Computed values

At the DFT (LDA) level, Al1 Ir1 Li2 O4 (space group P2/m, No. 10) shows a calculated E_gap of 1.4 eV. At the DD-r2SCANH level, defect chalcopyrite ZnIn2Te4 (in the CdIn2Te4 lattice) shows a calculated E_gap of 1.9 eV. In experiments on unstrained ZnIn2Te4 (I-4), the band gap is 1.4 eV (roughly, a direct gap, at an unstated temperature, by optical absorption). According to DFT-HSE06, Lu1 Na1 S2 (space group R-3m, No. 166) (biaxial ε_∥ = -3%, (0001) plane) has a calculated E_gap of 2.9 eV. According to LDA (VWN), Ca1 Se4 Sr3 (space group Cmmm, No. 65) has a calculated E_gap of 2.0 eV. According to DFT-HSE06, La1 O1 Ti1 (space group P4/nmm, No. 129) has a calculated E_gap of 0.0 eV. At the DD-RSH-CAM level, MgTlI3 (space group P21/m) shows a calculated E_gap of 3.8 eV. At the DFT-r2SCAN level, Cd1 Sb2 (space group I4_122, No. 98) (biaxial ε_∥ = -1.5%, (110) plane) shows a calculated E_gap of 0.3 eV. At the rev-vdW-DF2 level, Ta3Sb (space group Pm-3m) shows a calculated E_gap of 0.0 eV. Measurements on Ta3Sb (Pm-3n) find a band gap of 0 eV (a metal, no gap).